{"compound": "CdCuO2", "space_group": "No. 123", "method": "PBE+D3(BJ)", "volume [Å³/atom]": 12}
{"compound": "AgAu2", "space_group": "Immm", "system": "-1.5% biaxial strain in the (001) plane", "method": "PET-OMat-S (machine-learned potential)", "volume [Å³/atom]": 18}
{"compound": "ordered In0.5Al0.5Sb", "space_group": "No. 38", "method": "r²SCAN", "formation energy [eV/atom]": 0.0}
{"compound": "Bi2RuFeO6", "space_group": "No. 146", "system": "(0001) in-plane biaxial strain of -2.4%", "method": "PBEsol", "volume [Å³/atom]": 12}
{"compound": "ordered Ga0.75Al0.25P", "space_group": "No. 156", "system": "ε = +2% along [0001], all other strain components zero", "method": "GW (G0W0 from PBEsol)", "computed band gap [eV]": 2.0}
{"compound": "fluorite-type SrF2", "observed": "volume 15.54 Å³/atom (diffraction)", "method": "PBE", "volume [Å³/atom]": 17}
{"compound": "InSe", "space_group": "No. 58", "method": "PET-OMAD-S (machine-learned potential)", "shear modulus (Hill average) [GPa]": 17.54, "Young's modulus (Hill average) [GPa]": 44.05, "highest zone-centre vibration of the computed cell [cm⁻¹]": 219.4, "Poisson's ratio (Hill average)": 0.256, "longitudinal speed of sound in a polycrystal [km/s]": 2.916, "transverse speed of sound in a polycrystal [km/s]": 1.670}
{"compound": "ordered AlP0.5As0.5", "space_group": "No. 160", "method": "r2SCAN+D3(BJ)", "computed band gap [eV]": 1.7}
{"compound": "Cd4SSeTe2", "space_group": "Pm", "system": "+1.5% biaxial strain in the (001) plane", "method": "Stillinger-Weber (force field)", "lowest optical phonon at the zone centre (negative if imaginary) [cm⁻¹]": 56.29}
{"compound": "InGa2N3", "space_group": "No. 44", "method": "PBE", "density [g/cm³]": 6.271, "mean distance to the nearest neighbour [Å]": 1.999, "lattice constant a [Å]": 3.319, "lattice constant b [Å]": 10.00, "lattice constant c [Å]": 4.727, "mean distance from the N site to its 4 nearest neighbours [Å]": 2.044}
{"compound": "breithauptite (NiSb)", "space_group": "No. 194", "system": "(0001) in-plane biaxial strain of -1%", "method": "PET-MAD-S 1.6 (machine-learned potential)", "remark": "without LO-TO splitting", "highest zone-center phonon [cm-1]": 252}
{"compound": "BaAl2B2O7", "space_group": "No. 155", "observed": "electronic permittivity 2.3 (along c, square of the refractive index at the longest measured wavelength)", "method": "PBEsol", "lowest optical phonon at the zone centre (negative if imaginary) [cm⁻¹]": 30.53, "mean electronic relative permittivity": 2.537, "long-wavelength refractive index (mean over directions)": 1.593, "birefringence (extraordinary less ordinary index)": -0.087}